DFT results

DFT-PBEsol predicts that monoclinic Gd2La2ON3 (space group Pm) has an atomic volume of 16.1 Å³ per atom.
DFT-r2SCAN gives tetragonal Mg3Rh2Cu (space group P4/mmm) an atomic volume of 14.9 Å³ per atom.
rVV10 gives BiSBr (space group P3m1) (remark: without LO-TO splitting) an ω_max(Γ) of 243 cm-1. Experimentally, BiSBr (Pnma) has a highest zone-centre phonon of 286.7 cm⁻¹ (Raman spectroscopy).
r²SCAN+D3(BJ)-ATM gives HgS (space group P42/mnm) an E_f of -0.23 eV/atom. Experiment gives HgS (P3121) a formation enthalpy of -58.2 kJ/mol (298 K, red form).
DFT-HSE06 predicts that InVO4-V has a calculated minimum direct band gap of 3.107 eV.
DFT-r2SCAN predicts that tetragonal Mg5STe4 (space group I-4m2) has a calculated band gap of 2.79 eV.
HISS predicts that Ta2W5 (space group R-3m) has a calculated band gap of 0.00 eV.
PET-MAD-S 1.6 (machine-learned potential) gives orthorhombic ScAlN2 (space group Pmc21) ([010] axis strained by +1.5%, remaining dimensions unchanged) (remark: doubtful: it relaxed to a cell whose proportions differ from the given one's by over 8%) a strain energy of 2.293 meV/atom and a stress along the uniaxial loading direction (positive for tension) of 4.001 GPa.
rVV10 gives tetragonal Cu2HOCl (space group P4mm) a calculated minimum direct band gap of 0.509 eV.
GLLB-SC predicts that Pb2Sn2Te2SSe (space group Cm) has an average electron effective mass of 0.17 m0.
DFT-HSE06 predicts that monoclinic Ba2SrWO6 (space group C2/m) has a calculated band gap of 4.35 eV.
WC gives trigonal Au2CrO2 (space group P-3m1) (+1% biaxial strain in (0001), no Poisson relaxation) (remark: doubtful) a density of electronic states g(E) within roughly 0.2 eV on either side of the Fermi level of 0.464 states/eV per atom.
HSE03 gives tetragonal SrZn2P2 (space group I4/mmm) a calculated minimum direct band gap of 1.193 eV. Measurements on SrZn2P2 (P-3m1) find a smallest direct gap of 1.89 eV (powder, diffuse reflectance).
DFT-PBEsol predicts that SrNb2O6 (space group C2/m) (remark: without LO-TO splitting) has an ω_max(Γ) of 843 cm-1.
DFT-HSE06 gives tetragonal CsRbK4Te2H2 (space group I4/mmm) a calculated minimum direct band gap of 3.219 eV.
r²SCAN+SOC predicts that monoclinic MgZnHf4In6 (space group C2/m) has a density of electronic states g(E) within roughly 0.4 eV on either side of the Fermi level of 0.364 states/eV per atom.